compound & symmetry & case & measured & functional & result \\
\hline
ordered Mg$_{0.25}$Cd$_{0.75}$S$_{0.25}$Se$_{0.75}$ & P3m1, trigonal & - & - & r2SCAN meta-GGA & hole effective mass (harmonic mean over directions) 0.376 m_0 \\
CoNiPd & Imm2, orthorhombic & (001) biaxial strain, ε = +0.8% & - & DFT (PBEsol) & distance from Co to its farthest first-shell neighbor 2.689 Å; strain perpendicular to the (001) plane -0.721 % \\
ordered LaAu$_{2}$ZnAl$_{0.5}$Ga$_{0.5}$ & C222, orthorhombic & - & - & MACE-MPA-0 (machine-learned potential) & average volume per atom 21 Å3/atom \\
AuCu$_{3}$Sn$_{4}$ & P$\bar{3}$m1, trigonal & under uniaxial strain of -1% in the [11$\bar{2}$0] direction & - & r2SCAN meta-GGA & mean ε$_{trans}$ 0.380 % \\
Al$_{3}$Mg$_{2}$Rh & R$\bar{3}$m, rhombohedral & under 5 GPa & - & DFT (PBEsol) & D(E) averaged from about 0.2 eV below to about 0.2 eV above E$_{F}$ 0.319 states/eV per atom \\
GaSi$_{3}$Sr$_{4}$ & Pmm2, orthorhombic & under uniaxial strain of -0.5% in the [001] direction & - & WC & D(E) averaged from about 0.2 eV below to about 0.2 eV above E$_{F}$ 0.349 states/eV per atom \\
Cu3Se2 & Cmcm & - & Cu3Se2 (P-421m): volume = 17.56 Å³/atom (diffraction) & PET-OMat-S (machine-learned potential) & average volume per atom 16 Å3/atom \\
C$_{6}$Hf$_{5}$Ta & C2/m, monoclinic & - & - & PET-OMAD-S (machine-learned potential) & bulk modulus B 243 GPa \\